{"compound": "HgCdMg2SSe3", "space_group": "Amm2", "method": "LAK", "hole conductivity effective mass (directional harmonic mean) [m0]": 0.421, "energy of mixing ΔE_mix (reference states: Cd3HgSSe3 and Mg3HgSSe3, both in space group Amm2) [meV atom⁻¹]": -1.051}
{"compound": "Al7InN5P3", "space_group": "Pm", "method": "GW (G₀W₀@HSE06)", "calculated band-gap energy [eV]": 1.6}
{"compound": "tin(IV) selenide (SnSe2)", "space_group": "Pa-3", "method": "GGA-PBEsol", "cell volume per atom [Å3/atom]": 28, "experiment": "SnSe2 (P-3m1): volume = 25.73 Å³/atom (diffraction)"}
{"compound": "SnAg2Sb", "space_group": "Fm-3m", "method": "HSE", "electronic density of states near the Fermi level (within about 0.2 eV) [states/eV per atom]": 0.292, "average vF [10⁵ m/s]": 12.56}
{"compound": "ordered Ba0.75Sr0.25C2", "space_group": "C2", "method": "PET-OMat-S (machine-learned potential)", "GH [GPa]": 10.27, "Hill-averaged Young's modulus [GPa]": 28.39, "highest Γ-point phonon frequency of the simulation cell [cm-1]": 1859, "energy of mixing ΔE_mix (reference states: BaC2 and SrC2, both in space group C2/c) [meV atom⁻¹]": 4.414, "ν (Hill average)": 0.382, "aggregate compressional wave velocity VP [km/s]": 3.848}
{"compound": "BiCd2Ag3O6", "space_group": "C2/m", "system": "(010) biaxial strain, ε = -2%", "method": "MACE-MPA-0 (machine-learned potential)", "remark": "without LO-TO splitting", "maximum zone-center phonon frequency (no LO-TO splitting) [cm-1]": 536}
{"compound": "CaCu2SiSe4", "space_group": "I-42m", "system": "on the lattice of CaCu2SiS4", "method": "r2SCAN+D4", "remark": "without LO-TO splitting", "maximum zone-center phonon frequency (no LO-TO splitting) [cm-1]": 492}
{"compound": "Ru2YGeSi", "space_group": "Fmm2", "method": "AM05", "cell volume per atom [Å3/atom]": 17}
{"compound": "KRbCs2I4", "space_group": "Cmmm", "method": "r²SCAN", "cell volume per atom [Å3/atom]": 54}
{"compound": "AlCu2Ta", "space_group": "P4mm", "method": "GGA-PBEsol", "⟨ρλ⟩ (orientational average) [10⁻¹⁶ Ω m²]": 11.40, "resistivity–mean free path product in the basal plane [10⁻¹⁶ Ω m²]": 10.91, "ρ0 × λ (∥ c) [10⁻¹⁶ Ω m²]": 12.54, "ν (Hill average)": 0.320, "aggregate compressional wave velocity VP [km/s]": 5.035, "polycrystalline transverse sound velocity [km/s]": 2.593}
{"compound": "Mg2Ge2As3P", "space_group": "C2", "method": "r²SCAN", "cell volume per atom [Å3/atom]": 24}
{"compound": "Li2NaSbBr6", "space_group": "R-3", "method": "GGA-PBEsol", "frequency of the lowest Γ-point optical mode (negative values denote imaginary frequencies) [cm-1]": 54.32, "one-third of the trace of the high-frequency dielectric tensor": 3.947, "mean long-wavelength refractive index": 1.987, "birefringence Δn (ne − no)": -0.242}
{"compound": "strontium plumbate (SrPbO3)", "space_group": "I4/mcm", "method": "r²SCAN", "cell volume per atom [Å3/atom]": 15, "experiment": "SrPbO3 (Pnma): volume = 14.54 Å³/atom (diffraction)"}
{"compound": "FeMn2Ge", "space_group": "F-43m", "method": "RPA@PBEsol", "remark": "doubtful: it includes the strain energy of another functional's geometry", "formation energy [eV/atom]": -0.1}
{"compound": "Pt3Ta4", "space_group": "P6/mmm", "method": "GGA-PBEsol", "bulk modulus B [GPa]": 269}
{"compound": "scandium oxybromide (ScOBr)", "space_group": "C2/m", "method": "MACE-MPA-0+D3(BJ) (machine-learned potential)", "highest Γ-point phonon frequency of the simulation cell [cm-1]": 575.1}
{"compound": "HfNiN2", "space_group": "I4_1/amd", "method": "GGA-PBEsol", "remark": "not the ground state; doubtful", "second-order elastic constant C33 [GPa]": 428.5, "second-order elastic constant C44 [GPa]": 72.18, "ν (Hill average)": 0.350, "aggregate compressional wave velocity VP [km/s]": 5.932, "polycrystalline transverse sound velocity [km/s]": 2.850, "ΘD (elastic) [K]": 440.9}
{"compound": "HfSiC2", "space_group": "Pmc21", "system": "-2.4% biaxial strain in the (001) plane", "method": "B3LYP", "calculated band-gap energy [eV]": 1.3}
{"compound": "ordered Sn0.6Si0.3Ge0.1", "space_group": "R3m", "system": "uniaxially strained by +1% along [11-20], zero transverse strain", "method": "GGA-PBEsol", "frequency of the lowest Γ-point optical mode (negative values denote imaginary frequencies) [cm-1]": 29.60}
{"compound": "ZnLa2Ca2", "space_group": "Cmcm", "method": "r2SCAN+SOC", "electronic density of states near the Fermi level (within about 0.4 eV) [states/eV per atom]": 1.072, "energy of mixing ΔE_mix (reference states: Ca4Zn and La4Zn, both in space group I4/mmm) [meV atom⁻¹]": 44.16}
{"compound": "KPS", "space_group": "P2_1/m", "method": "GGA-PBEsol", "cell volume per atom [Å3/atom]": 27}
{"compound": "SnGaIn4Sc6", "space_group": "I4/mmm", "method": "r2SCAN+D3(BJ)-ATM+SOC", "electronic density of states near the Fermi level (within about 0.4 eV) [states/eV per atom]": 0.842}
{"compound": "AuAgIr2Hf8", "space_group": "I4/mmm", "method": "r²SCAN", "density ρ [g cm⁻³]": 14.96, "average nearest-neighbour interatomic distance [Å]": 2.903, "cell length a [Å]": 4.581, "unit-cell edge length c [Å]": 22.40, "average distance between Au and its 12 nearest neighbours [Å]": 3.066, "average distance between Ag and its 12 nearest neighbours [Å]": 3.066}
{"compound": "Al2Ga2As3Sb", "space_group": "Cmm2", "system": "ε_[010] = +3%, uniaxial", "method": "HSE", "remark": "without LO-TO splitting", "maximum zone-center phonon frequency (no LO-TO splitting) [cm-1]": 357}
{"compound": "La3Zn2Ge", "space_group": "Cmmm", "method": "HSE", "electronic density of states near the Fermi level (within about 0.2 eV) [states/eV per atom]": 0.689}
{"compound": "half-Heusler BiCoHf", "space_group": "F-43m", "method": "N12", "bulk modulus B [GPa]": 137}
{"compound": "Cu2CaGe2", "space_group": "I4/mmm", "method": "TM", "formation energy [eV/atom]": -0.4}
{"compound": "CdO", "space_group": "F-43m", "system": "at 12 GPa", "method": "AK13", "calculated minimum direct band gap [eV]": 0.939, "experiment": "CdO (rocksalt, Fm-3m) at ambient pressure: smallest direct gap = 2.3 eV (optical band gap)"}
{"compound": "CdMg2O3", "space_group": "P-3m1", "system": "P = 6 GPa", "method": "DFT-LDA", "calculated band-gap energy [eV]": 2.4}
{"compound": "MgZnO2", "space_group": "Pmmn", "system": "+2% biaxial strain in the (100) plane", "method": "rigid-ion Morse (force field)", "cell volume per atom [Å3/atom]": 10}
{"compound": "Zn4SSeTe2", "space_group": "Cm", "system": "ε_[010] = -1.5%, uniaxial", "method": "DFT-LDA", "strain energy Es [meV atom⁻¹]": 1.372, "longitudinal stress in uniaxial tension (+) or compression (−) [GPa]": -1.244}
{"compound": "Cd3PbSe3S", "space_group": "Cm", "method": "GGA-PBEsol", "calculated band-gap energy [eV]": 1.3}